First-principles data

formula & symmetry & system & theory & remark & result & measured \\
\hline
CdHgZn2Se4 & P3m1 & +4.5% shear strain between [11-20] and [1-100] & DD-PBE0 & - & theoretical band gap 0.86 eV & - \\
Mo2GeN & P63/mmc & - & r2SCAN & - & energy of formation -0.05 eV/atom & - \\
B$_{2}$AsP & Cm, no. 8 & - & HSE06 & doubtful: it includes the strain energy of another functional's geometry & energy of mixing from BP and BAs in the P63mc structure 16.25 meV/atom & - \\
GaBNP & P3m1, no. 156 & -1.2% biaxial strain in the (0001) plane & PBEsol & - & theoretical band gap 0.46 eV & - \\
Cs$_{2}$ThCl$_{5}$I & I4mm, no. 107 & - & r2SCAN & - & volume 38.6 Å³/atom & - \\
YIn & Pm-3m, no. 221 & on the lattice of YAg & HSE06 & - & density of states within about 0.2 eV of the Fermi level 0.341 states/eV per atom; mean Fermi velocity 5.107 10⁵ m/s & - \\
Ga$_{2}$Al$_{3}$P$_{3}$As$_{2}$ & R3m, no. 160 & +1% biaxial strain in the (0001) plane & r2SCAN & - & static permittivity 10.9 & - \\
ZrZnAg & I4mm, no. 107 & - & mBEEF & - & energy of formation -0.17 eV/atom & - \\
MgAg$_{6}$Al & P4/mmm, no. 123 & - & PET-MAD-S 1.6 (machine-learned potential) & - & lowest optical phonon at the zone centre (negative if imaginary) 41.23 cm⁻¹ & - \\
Ce$_{3}$GaN & Pm-3m, no. 221 & - & PBEsol & - & lattice constant a 4.764 Å; density 7.741 g/cm³; mean distance to the nearest neighbour 2.579 Å; mean distance from N to its 6 nearest neighbours 2.382 Å & a = 4.982 Å (X-ray powder diffraction) \\
La$_{3}$Y$_{3}$Bi$_{3}$Te$_{2}$Se & Cm, no. 8 & - & r2SCAN & - & mean distance from Te to its 6 nearest neighbours 3.200 Å; mean distance from Se to its 6 nearest neighbours 3.083 Å & - \\
BaTiF$_{6}$ & Fm-3m, no. 225 & - & SCAN+rVV10 & doubtful & mean electron mass 5.33 m_e & - \\
Cu2CdSiSe4 & I-42m & - & PBEsol+D3 & - & theoretical band gap 0.31 eV & - \\
CdS & P6$_{3}$mc, no. 186 & - & r2SCAN & - & density 4.724 g/cm³; mean distance to the nearest neighbour 2.545 Å; lattice constant a 4.158 Å; lattice constant c 54.27 Å; mean distance from the Cd site to its 4 nearest neighbours 2.545 Å & CdS (phase not stated): density 4.82 g/cm³ (single crystal, hexagonal, class 6mm) \\
La2Zn3Ge & Pmm2 & - & PBEsol & - & longitudinal speed of sound in a polycrystal 4.140 km/s; transverse speed of sound in a polycrystal 2.293 km/s; elastic Debye temperature 269.3 K & - \\
Cu5SnSi & P4/mmm & - & PBEsol & - & volume 13.7 Å³/atom & - \\